First-principles data

In the lab, Se2W (P63/mmc) shows a smallest direct gap of 1.62 eV (300 K, piezoreflectance). HSE06 hybrid DFT gives Se2W (R3m) a calculated smallest direct band-gap energy E_g,dir of 1.99 eV.